We ran GGA-PBEsol on Zr4RhCu (I422) and found that its energy of formation is -0.37 eV/atom.
We ran r²SCAN+rVV10 on monoclinic HgZn3O4 (P21, #4) and found that its net moment is 0.00 μB/atom.
When hexagonal Li5CuN2 (P6/mmm, #191) is calculated with r2SCAN meta-GGA, the energy of formation is -0.42 eV/atom.
We ran r²SCAN+rVV10 on rhombohedral Li3LaS2I2 (R-3m, #166) and found that its volume is 24.6 Å³/atom.
When tetragonal Y2CoGa8 (P4/mmm, #123) is calculated with r²SCAN, from the Fermi surface, the mean plasma frequency is 5.04 eV.
We ran r2SCAN meta-GGA on hexagonal SrGaAsO (P63mc, #186) and found that its net moment is 0.00 μB/atom.
When hexagonal Sc2TaN3 (P63/mmc, #194) is calculated with r2SCAN meta-GGA, the density is 7.95 g/cm³, the energy above competing phases is -3 meV/atom, the cohesive energy is 7.04 eV/atom and the states at Fermi level is 0.05 per eV per atom.
We ran r2SCAN meta-GGA on orthorhombic Sr3P4 (Fdd2, #43) and found that its net moment is 0.00 μB/atom.
When cubic LiPt2Ga (Fm-3m, #225) is calculated with r2SCAN meta-GGA, the calculated band gap is 0.00 eV.
When monoclinic RaAc2Te3S3 (P21/m, #11) is calculated with r²SCAN+rVV10, the net moment is 0.00 μB/atom.
We ran r2SCAN meta-GGA on monoclinic Tl3BS3 (P21/m, #11) and found that its net moment is 0.00 μB/atom.
We ran r2SCAN meta-GGA on triclinic SbPSO7 (P1, #1) and found that its calculated least direct gap is 5.00 eV.
We ran HSE06 hybrid DFT on rhombohedral LuTiNbO6 (R3, #146) and found that its electronic permittivity is 4.66, its lowest optical vibration at Γ is 148 cm⁻¹ and its highest vibration at Γ, with the longitudinal shift is 896 cm⁻¹.
When A15 Mo3Pt (Pm-3n, #223) is calculated with r2SCAN meta-GGA, the width of the hyperbolic range of photon energy is 0.00 eV, the chroma C* is 2, the lightness L* is 87, the redness a* is -1, the yellowness b* is 2 and the least plasma energy over polarisations is 4.79 eV.
We ran HSE06 hybrid DFT on hexagonal LiAsF6·3H2O (P63mc, #186) and found that its calculated least direct gap is 6.27 eV.
When ThO2 (Fm-3m) (temperature: 300) is calculated with PET-OMat, anharmonic (SCPH), on a structure that the potential relaxed and DFT didn't, the lowest static frequency in the superlattice at 300 K by SCPH in a learned potential is 69 cm⁻¹, the static frequency of the softest mode that doubles the cell at 300 K by SCPH in a learned potential is 90 cm⁻¹, the static frequency of the lowest optical mode at Γ, if it's polar, at 300 K by SCPH in a learned potential is 256 cm⁻¹, the anharmonicity σ at 300 K by SCPH in a learned potential is 0.20, the vibrational free energy at 300 K by SCPH in a learned potential is 21.6 meV per atom and the temperature from which it is stable by SCPH in a learned potential is 0.0 K.
When paraelectric LiNbO3 (R-3c, #167) is calculated with r2SCAN meta-GGA, the net moment is 0.00 μB/atom.
Measurements on Li3NbO4 (C2/m) find a volume of 9.39 Å³/atom (20 K, diffraction). We ran r2SCAN meta-GGA on orthorhombic Li3NbO4 (Cmcm, #63) and found that its volume is 11.7 Å³/atom.
We ran r2SCAN meta-GGA on triclinic MgAlP8 (P-1, #2) and found that its volume is 18.3 Å³/atom.
We ran HSE06 hybrid DFT on Li5CdO3 (P21/m) and found that its net moment is 0.00 μB/atom.
We ran r2SCAN meta-GGA on PtInAl (F-43m) and found that its net moment is 0.00 μB/atom.
When LiBH4 (Pnma) is measured, the formation enthalpy is -184 kJ/mol (298 K). We ran r2SCAN meta-GGA on cubic LiBH4 (P213, #198) and found that its energy of formation is -0.36 eV/atom.
When rhombohedral Ac2GeBr (R-3m, #166) is calculated with phonons alone in r²SCAN, at 300 K, the mean free path of electrons at 300 K in r2SCAN is 5.5 nm.
We ran r2SCAN meta-GGA on Zr3TlN (Pm-3m) and found that its volume is 18.4 Å³/atom.
When tetragonal Li2In3 (P4/m, #83) is calculated with r²SCAN, for the best-conducting or the mean polarisation, the energy of the lowest plasmon for the best-conducting or the mean polarisation is 11.47 eV.
We ran r2SCAN meta-GGA on Na2TiOBr4 (Imm2) (remark: without LO-TO splitting) and found that its top optical phonon is 752 cm-1.
We ran r2SCAN meta-GGA on orthorhombic MgCN2 (F222, #22) and found that its volume is 13.1 Å³/atom.
When rhombohedral NaSb(BO3)2 (R-3, #148) is calculated with HSE06, on the structure from r²SCAN, of the electrons alone, at long wavelengths, the birefringence in HSE06 is 0.185 and the refractive index in HSE06 is 1.685.
When orthorhombic SiP2 (Pnma, #62) is calculated with r2SCAN meta-GGA, the calculated Kane energy of the transition across the least direct gap is 0.07 eV.
When monoclinic Cs2SnBiAs (C2/m, #12) is calculated with DD-r²SCANH with spin-orbit coupling, the calculated band gap is 1.38 eV.
We ran r2SCAN meta-GGA on rhombohedral Ca2Pt3Ga (R-3m, #166) and found that its energy of formation is -1.05 eV/atom.
We ran r²SCAN+rVV10 on TlInS2 (C2/c) and found that its energy of formation is -0.68 eV/atom.